crystal	space group	case	functional	remark	result	experimental value
rhombohedral In2CTe	R3m, rhombohedral	-	DFT (PBE)	-	min. optical phonon freq. at Γ (imag. as negative) 55.54 cm⁻¹	-
monoclinic Cs5RbBr6	P2/m, monoclinic	-	DFT (PBE)	-	ΔEf -1.84 eV per atom	-
Sn2SSe	-	sheet	r2SCAN meta-GGA	doubtful: the k-points may have missed a band edge, or a crossing of bands	valence band maximum below the vacuum level 4.37 eV	-
trigonal GaYSb2	P3m1, trigonal	-	r2SCAN meta-GGA	-	calculated bandgap 0.50 eV	-
monoclinic YInN2	Cm, monoclinic	-	DFT (PBE)	-	electron band mass 0.16 m0	-
cubic CaAu2In	Fm-3m, cubic	on the lattice of YAu2In	DFT (PBE)	-	mean nearest-neighbor separation 3.032 Å; average distance from the Ca site to its 8 nearest neighbors 3.032 Å	-
monoclinic TaNbO5	Pm, monoclinic	-	r2SCAN meta-GGA	doubtful: it includes the strain energy of another functional's geometry	ΔEf -3.01 eV per atom	-
titanium(III) nitride (TiN)	-	-	DFT (PBE)	-	DOS within ~0.2 eV of EF 0.428 states/eV per atom; average Fermi velocity 6.964 10⁵ m/s; Hill shear modulus 188.2 GPa; Hill Young's modulus EH 460.6 GPa; single-crystal elastic constant C11 581.9 GPa; single-crystal elastic constant C12 125.3 GPa	shear modulus 173 GPa (Brillouin scattering), Young's modulus 350 GPa, C11 625 GPa (cubic), C12 165 GPa (cubic)
WReSe4	-	sheet, +1.2% biaxial strain in its plane	r2SCAN meta-GGA	-	work function Φ 4.95 eV	-
monoclinic HfW2TiSi4	Pm, monoclinic	-	PET-OMat-S (machine-learned potential)	-	min. optical phonon freq. at Γ (imag. as negative) 78.97 cm⁻¹	-
rhombohedral BaSrZr2O6	R3m, rhombohedral	-	DFT (PBEsol)	-	ΔEf -3.39 eV per atom	-
Sb2Se2Te	-	sheet, +1.5% biaxial strain in its plane	HSE06@PBE	-	calculated lowest direct band-gap energy E_dir 1.459 eV	-
A15 Ti3Ir	Pm-3n, cubic	-2.4% uniaxial strain along [111]	PET-MAD-S 1.6 (machine-learned potential)	-	cell volume per atom 15.6 A^3/atom	unstrained Ti3Ir (Pm-3n): volume 15.64 Å³/atom (diffraction)
monoclinic Rb2Nb4Cr2O13	C2/m, monoclinic	-	PBE+U	-	highest spin moment of any atom 3.710 Bohr magnetons	-
monoclinic GaAlO3	-	-2% biaxial strain in the (001) plane	AM05	-	directional harmonic mean hole mass ⟨1/mh*⟩⁻¹ 2.872 m0	-
hexagonal chromium monoselenide (CrSe)	P6_3/mmc, hexagonal	-	WC	-	net magnetic moment μ 0.00 μ_B/atom	-